First-principles data

Calculations on Li2BiSbO6 (R3) with DFT (LDA) yield an average electron effective mass of 0.44 m_e.
Calculations on BAlAsSb (R3m) with PBE+D3 yield an average volume per atom of 21.0 Å^3/atom.
Calculations on RbPbI3 (Cmcm) with DFT-PBEsol (remark: doubtful) yield a hole conductivity effective mass (directional harmonic mean) of 0.517 m_e.
As measured, AlN (P63mc) at ambient pressure has a volume of 10.43 Å³/atom (diffraction). With DFT-r2SCAN, we obtain for aluminum nitride (AlN) (Fm-3m) (under 1.5 GPa pressure) an average volume per atom of 8.2 Å^3/atom.
With SevenNet-0 (machine-learned potential), we obtain for Sn2PbSiO8 (P2) (remark: without LO-TO splitting) a highest optical phonon frequency at Γ of 721 cm^-1.
With PBE+U, we obtain for BaVFeO4 (barium vanadium iron oxide) (Cm) a lattice constant a of 19.58 Å, a cell length b of 8.559 Å, a unit-cell edge length c of 5.494 Å and a lattice parameter β (conventional cell) of 90.10 °.
With DFT-PBE, we obtain for a sheet of GeAsSe an E_vac − E_VBM of 5.66 eV.
Calculations on Ru2Co2Zn2SiGe (P-4m2) (under +4.5% shear between [100] and [001]) with revPBE yield a calculated bandgap of 0.00 eV.
Calculations on a sheet of indium monoselenide (InSe) with LDA (VWN) yield a hole conductivity effective mass (directional harmonic mean) of 0.653 m_e.
Calculations on Pb2Si4C3Ge3 (P3m1) (at 1 GPa) with rev-vdW-DF2 yield a lattice constant a of 3.403 Å, a unit-cell edge length c of 21.25 Å, a D_calc of 6.083 g/cc, an average nearest-neighbor distance of 2.147 Å, a minimum first-shell distance around Ge of 2.292 Å and a maximum distance from Ge to its first-shell neighbors of 2.788 Å.
Calculations on rubidium auride (RbAu) (Pm-3m) (cell parameters taken from CsAu) with DFT-PBE yield an average nearest-neighbor distance of 3.784 Å and a mean distance between the rubidium site and the 8 closest atoms of 3.784 Å.
With r2SCAN+D3(BJ), we obtain for ruthenium tetroxide (RuO4) (C2/c) an average volume per atom of 14.6 Å^3/atom.
With DFT-PBE, we obtain for PtNi3Ge2Si2 (P4mm) (-2% equibiaxial strain in (001)) an average volume per atom of 13.1 Å^3/atom.
With optB86b-vdW, we obtain for BaCaTi2O6 (barium calcium titanium oxide) (I4mm) (remark: doubtful) a hole conductivity effective mass (directional harmonic mean) of 1.407 m_e.
With PW91, we obtain for HfNb5CN5 (P3m1) (under 8 GPa pressure) a density of states within about 0.4 eV of the Fermi energy of 0.400 states/eV per atom.
Calculations on HfCo5NiGe6 (Cmm2) (at 5 GPa) with MACE-MPA-0 (machine-learned potential) yield an average volume per atom of 13.0 Å^3/atom.
With DFT-r2SCAN, we obtain for Nb2Ti6Si7Ge (Pmmm) (under 6 GPa pressure) an average volume per atom of 14.4 Å^3/atom.
With PET-OMat-S (machine-learned potential), we obtain for the Ag-Cu-Al compound AgCuAl (P3m1) an isotropic shear modulus μ (Hill approximation) of 32.13 GPa, a Young's modulus E in the Hill approximation of 87.67 GPa, an elastic stiffness constant C11 of 146.3 GPa, an elastic stiffness constant C12 of 91.44 GPa, an elastic stiffness constant C13 of 76.30 GPa and an elastic stiffness constant C33 of 189.3 GPa.
With DFT-PBE, we obtain for WReO6 (tungsten rhenium oxide) (P4/mmm) (-2.4% equibiaxial strain in (001)) (remark: doubtful) a minimum first-shell distance around O of 1.854 Å.
Calculations on NaLiH2 (P4/mmm) (-1% biaxial strain in the (001) plane) with DFT-r2SCAN yield a calculated min. direct gap of 4.628 eV.
With DFT-r2SCAN, we obtain for Cu2PbO2 (C2/c) (+3.38% shear strain between [001] and [010]) a ΔE vs. the undeformed cell of 1.162 meV per atom and a σ_shear of 0.746 GPa.
With LDA (VWN), we obtain for Mo2S2SeTe (P3m1) (-3% biaxial strain in the (0001) plane, other dimensions held) a calculated min. direct gap of 1.072 eV.
With DFT-r2SCAN, we obtain for PbSnTe2 (P4/mmm) (+0.8% uniaxial strain along [001]) a lattice constant a of 4.565 Å, a unit-cell edge length c of 6.510 Å, a D_calc of 7.112 g/cc, an average nearest-neighbor distance of 3.228 Å, a minimum first-shell distance around Pb of 3.228 Å and a maximum distance from Pb to its first-shell neighbors of 3.255 Å.
With DFT-PBE, we obtain for a sheet of antimony telluride (Sb2Te3) an average two-dimensional elastic modulus E2D of 56.15 N/m.